Computed values

Formula, Symmetry, System, experiment, Method, Remark, Result
TaCsCl6, R-3, -, -, rev-vdW-DF2, the crystal is unstable, energy change on hydrolysis to give HCl -0.26 eV per H₂O
ordered CsI0.5Br0.5, P4/mmm, -, -, HSE06, -, magnetic moment 0.0 μ_B/atom
TlBa2PaO6, P21/c, -, -, "PBEsol, harmonic", -, "lowest Γ-point optical phonon frequency (PBEsol, negative if imaginary) 59 cm^-1; highest zone-centre vibrational frequency in PBEsol neglecting LO–TO splitting 674 cm^-1; min ωph(q) over cell-doubling q (PBEsol, < 0 if imaginary) 41 cm^-1; PBEsol minimum phonon frequency ω_min (negative if imaginary, otherwise set to 0) 0 cm^-1; ω_max (PBEsol phonons) 677 cm^-1; PBEsol mean phonon frequency ⟨ω⟩ 233 cm^-1"
Zn2CuCa2P3, P3m1, -, Zn2CuCa2P3 (P63/mmc): volume = 19.04 Å³/atom (diffraction), r2SCAN+rVV10, -, cell volume per atom 19 Å3/atom
2H-MoTe2, P63/mmc, -, "band gap = 1.0 eV (indirect, bulk)", rev-vdW-DF2, -, computed energy gap 0.7 eV
palmierite-type Ba3Nb2O8, R-3m, compare: mixture, volume = 17.29 Å³/atom (diffraction), LDA, -, V_LDA 16.37 Å3/atom; E_form calculated within the LDA -3.189 eV per atom
Cr5F13, C2/m, -, -, HSE06, -, computed energy gap 3.1 eV
IrMg, Pm-3m, -, -, PBE, -, magnetic moment 0.0 μ_B/atom